Simulation summary

1. niobium(IV) selenide, arsenic substituting for selenium in a sheet, doped with 7.14% arsenic, biaxially strained in-plane by -0.75%: PBEsol workfunction 5.61 eV
2. α-quartz germanium(IV) oxide [No. 154]: LDA atomic volume 12.8 Å3/atom [measured: volume = 13.53 Å³/atom (diffraction)]